Calculated properties

InAlAsSb in R3m was studied in PET-OMAD-S (machine-learned potential), where its mean κ_lat (T = 300 K) equals 14.71 W m⁻¹ K⁻¹, its phonon thermal conductivity perpendicular to the c-axis at 300 K equals 15.62 W m⁻¹ K⁻¹, its lattice thermal conductivity κ_L along c at 300 K equals 12.90 W m⁻¹ K⁻¹ and its isotopically pure lattice thermal conductivity κ_pure at 300 K, averaged over x, y and z equals 14.80 W m⁻¹ K⁻¹.
Al2PSb in P3m1 (-1.5% uniaxial strain along [11-20]) was studied in PET-OMat-S (machine-learned potential), where its mean κ_lat (T = 300 K) equals 24.91 W m⁻¹ K⁻¹, its phonon thermal conductivity perpendicular to the c-axis at 300 K equals 28.16 W m⁻¹ K⁻¹, its lattice thermal conductivity κ_L along c at 300 K equals 18.40 W m⁻¹ K⁻¹ and its isotopically pure lattice thermal conductivity κ_pure at 300 K, averaged over x, y and z equals 25.29 W m⁻¹ K⁻¹.
Within PET-MAD-S 1.6 (machine-learned potential), cubic rubidium zinc fluoride is found to have a mean κ_lat (T = 300 K) of 3.589 W m⁻¹ K⁻¹ and an isotopically pure lattice thermal conductivity κ_pure at 300 K, averaged over x, y and z of 3.611 W m⁻¹ K⁻¹.
normal spinel magnesium orthostannate was studied in PET-OMAD-S+D3(BJ) (machine-learned potential), where its mean κ_lat (T = 300 K) equals 28.61 W m⁻¹ K⁻¹ and its isotopically pure lattice thermal conductivity κ_pure at 300 K, averaged over x, y and z equals 30.10 W m⁻¹ K⁻¹.
Within PBEsol, zinc-blende cadmium telluride is found to have a mean κ_lat (T = 300 K) of 6.438 W m⁻¹ K⁻¹ and an isotopically pure lattice thermal conductivity κ_pure at 300 K, averaged over x, y and z of 6.593 W m⁻¹ K⁻¹. When it is measured, the thermal conductivity is 7.5 W/(m K) (300 K).
AlB3N4 in P-4m2 (at 3 GPa) was studied in PET-OMAD-S (machine-learned potential), where its mean κ_lat (T = 300 K) equals 199.0 W m⁻¹ K⁻¹, its phonon thermal conductivity perpendicular to the c-axis at 300 K equals 234.8 W m⁻¹ K⁻¹, its lattice thermal conductivity κ_L along c at 300 K equals 127.4 W m⁻¹ K⁻¹ and its isotopically pure lattice thermal conductivity κ_pure at 300 K, averaged over x, y and z equals 219.8 W m⁻¹ K⁻¹.
molybdenum dinitride in P63/mmc (+1.2% uniaxial strain along [11-20]) was studied in PET-OMAD-S (machine-learned potential), where its mean κ_lat (T = 300 K) equals 94.83 W m⁻¹ K⁻¹, its phonon thermal conductivity perpendicular to the c-axis at 300 K equals 87.77 W m⁻¹ K⁻¹, its lattice thermal conductivity κ_L along c at 300 K equals 109.0 W m⁻¹ K⁻¹ and its isotopically pure lattice thermal conductivity κ_pure at 300 K, averaged over x, y and z equals 129.3 W m⁻¹ K⁻¹.
ZnMgTe2 in P-4m2 (4 + 4 superlattice) was studied in PBEsol, where its mean κ_lat (T = 300 K) equals 7.325 W m⁻¹ K⁻¹, its phonon thermal conductivity perpendicular to the c-axis at 300 K equals 8.036 W m⁻¹ K⁻¹, its lattice thermal conductivity κ_L along c at 300 K equals 5.903 W m⁻¹ K⁻¹ and its isotopically pure lattice thermal conductivity κ_pure at 300 K, averaged over x, y and z equals 7.531 W m⁻¹ K⁻¹.
KSbS2 in C2/c was studied in PET-MAD-S 1.6 (machine-learned potential), where its mean κ_lat (T = 300 K) equals 1.195 W m⁻¹ K⁻¹ and its isotopically pure lattice thermal conductivity κ_pure at 300 K, averaged over x, y and z equals 1.198 W m⁻¹ K⁻¹. As measured, it has a thermal conductivity of 1.58 W/(m K) (300 K).
germanium carbide in P42/mnm was studied in PET-OMat-S (machine-learned potential), where its mean κ_lat (T = 300 K) equals 155.0 W m⁻¹ K⁻¹, its phonon thermal conductivity perpendicular to the c-axis at 300 K equals 134.0 W m⁻¹ K⁻¹, its lattice thermal conductivity κ_L along c at 300 K equals 197.0 W m⁻¹ K⁻¹ and its isotopically pure lattice thermal conductivity κ_pure at 300 K, averaged over x, y and z equals 234.3 W m⁻¹ K⁻¹.
ZnMg5O6 in P4/mmm (at 3 GPa) was studied in PET-MAD-S 1.6 (machine-learned potential), where its mean κ_lat (T = 300 K) equals 23.59 W m⁻¹ K⁻¹, its phonon thermal conductivity perpendicular to the c-axis at 300 K equals 26.41 W m⁻¹ K⁻¹, its lattice thermal conductivity κ_L along c at 300 K equals 17.95 W m⁻¹ K⁻¹ and its isotopically pure lattice thermal conductivity κ_pure at 300 K, averaged over x, y and z equals 25.21 W m⁻¹ K⁻¹.
Within PET-MAD-S 1.6 (machine-learned potential), ZnHg3Te4 in P-43m is found to have a mean κ_lat (T = 300 K) of 1.081 W m⁻¹ K⁻¹ and an isotopically pure lattice thermal conductivity κ_pure at 300 K, averaged over x, y and z of 1.083 W m⁻¹ K⁻¹.
Within PET-OMAD-S (machine-learned potential), Ga2Al3N5 in I4/mmm (at 8 GPa) is found to have a mean κ_lat (T = 300 K) of 29.60 W m⁻¹ K⁻¹, a phonon thermal conductivity perpendicular to the c-axis at 300 K of 31.94 W m⁻¹ K⁻¹ and an isotopically pure lattice thermal conductivity κ_pure at 300 K, averaged over x, y and z of 29.80 W m⁻¹ K⁻¹.
Within PET-OMat-S (machine-learned potential), MgZn3O4 in R-3m (at 4 GPa) is found to have a mean κ_lat (T = 300 K) of 5.255 W m⁻¹ K⁻¹, a phonon thermal conductivity perpendicular to the c-axis at 300 K of 5.930 W m⁻¹ K⁻¹, a lattice thermal conductivity κ_L along c at 300 K of 3.904 W m⁻¹ K⁻¹ and an isotopically pure lattice thermal conductivity κ_pure at 300 K, averaged over x, y and z of 5.324 W m⁻¹ K⁻¹.
Within PET-MAD-S 1.6 (machine-learned potential), Mg3Cd5S8 in R3m is found to have a mean κ_lat (T = 300 K) of 8.725 W m⁻¹ K⁻¹, a phonon thermal conductivity perpendicular to the c-axis at 300 K of 9.911 W m⁻¹ K⁻¹, a lattice thermal conductivity κ_L along c at 300 K of 6.353 W m⁻¹ K⁻¹ and an isotopically pure lattice thermal conductivity κ_pure at 300 K, averaged over x, y and z of 9.001 W m⁻¹ K⁻¹.
AlGaScN3 in P3m1 (+1% uniaxial strain along [1-100]) was studied in PET-OMat-S (machine-learned potential), where its mean κ_lat (T = 300 K) equals 5.908 W m⁻¹ K⁻¹, its phonon thermal conductivity perpendicular to the c-axis at 300 K equals 6.446 W m⁻¹ K⁻¹, its lattice thermal conductivity κ_L along c at 300 K equals 4.832 W m⁻¹ K⁻¹ and its isotopically pure lattice thermal conductivity κ_pure at 300 K, averaged over x, y and z equals 5.919 W m⁻¹ K⁻¹.
MgCdSSe in R3m (-2.25% biaxial strain in the (0001) plane) was studied in PET-OMAD-S (machine-learned potential), where its mean κ_lat (T = 300 K) equals 6.815 W m⁻¹ K⁻¹, its phonon thermal conductivity perpendicular to the c-axis at 300 K equals 7.252 W m⁻¹ K⁻¹, its lattice thermal conductivity κ_L along c at 300 K equals 5.940 W m⁻¹ K⁻¹ and its isotopically pure lattice thermal conductivity κ_pure at 300 K, averaged over x, y and z equals 6.979 W m⁻¹ K⁻¹.
Within PET-OMAD-S (machine-learned potential), zinc metagermanate in R32 is found to have a mean κ_lat (T = 300 K) of 6.133 W m⁻¹ K⁻¹, a phonon thermal conductivity perpendicular to the c-axis at 300 K of 5.388 W m⁻¹ K⁻¹, a lattice thermal conductivity κ_L along c at 300 K of 7.622 W m⁻¹ K⁻¹ and an isotopically pure lattice thermal conductivity κ_pure at 300 K, averaged over x, y and z of 6.226 W m⁻¹ K⁻¹.
Al3P2As in Imm2 (at 1 GPa) was studied in PET-OMat-S (machine-learned potential), where its mean κ_lat (T = 300 K) equals 42.95 W m⁻¹ K⁻¹ and its isotopically pure lattice thermal conductivity κ_pure at 300 K, averaged over x, y and z equals 42.95 W m⁻¹ K⁻¹.
zinc-blende SiGe in F-43m was studied in PBEsol, where its mean κ_lat (T = 300 K) equals 116.9 W m⁻¹ K⁻¹ and its isotopically pure lattice thermal conductivity κ_pure at 300 K, averaged over x, y and z equals 162.1 W m⁻¹ K⁻¹.
Within PET-OMAD-S (machine-learned potential), AlB2N3 in P63mc is found to have a mean κ_lat (T = 300 K) of 98.36 W m⁻¹ K⁻¹, a phonon thermal conductivity perpendicular to the c-axis at 300 K of 114.4 W m⁻¹ K⁻¹, a lattice thermal conductivity κ_L along c at 300 K of 66.31 W m⁻¹ K⁻¹ and an isotopically pure lattice thermal conductivity κ_pure at 300 K, averaged over x, y and z of 104.2 W m⁻¹ K⁻¹.
Within PET-MAD-S 1.6+D3(BJ) (machine-learned potential), cubic strontium chloride (-1.5% biaxial strain in the (001) plane) is found to have a mean κ_lat (T = 300 K) of 3.671 W m⁻¹ K⁻¹, a phonon thermal conductivity perpendicular to the c-axis at 300 K of 3.670 W m⁻¹ K⁻¹, a lattice thermal conductivity κ_L along c at 300 K of 3.671 W m⁻¹ K⁻¹ and an isotopically pure lattice thermal conductivity κ_pure at 300 K, averaged over x, y and z of 3.704 W m⁻¹ K⁻¹. When unstrained SrCl2 (Fm-3m) is measured, the thermal conductivity is 2.2074 W/(m K) (ceramic, 299.01 K, 99% dense, hot pressed with 3 vol% TiO2, corrected for radiation and TiO2, radial heat flow), the thermal conductivity is 2.3 W/(m K) (300 K) and the thermal conductivity is 2.2074 W/(m K) (ceramic, 299.01 K, hot pressed with 3 vol% TiO2, corrected for TiO2 and radiation, radial heat flow).
Within PET-OMat-S (machine-learned potential), tantala in Pmmn (-3% biaxial strain in the (001) plane) is found to have a mean κ_lat (T = 300 K) of 5.982 W m⁻¹ K⁻¹ and an isotopically pure lattice thermal conductivity κ_pure at 300 K, averaged over x, y and z of 5.988 W m⁻¹ K⁻¹. In experiments on Ta2O5 (phase not stated), the thermal conductivity is 0.2 W/(m K) (thin film coating, photothermal displacement).
Within PET-MAD-S 1.6+D3(BJ) (machine-learned potential), Na8Se3S in Pm-3m is found to have a mean κ_lat (T = 300 K) of 4.383 W m⁻¹ K⁻¹ and an isotopically pure lattice thermal conductivity κ_pure at 300 K, averaged over x, y and z of 4.435 W m⁻¹ K⁻¹.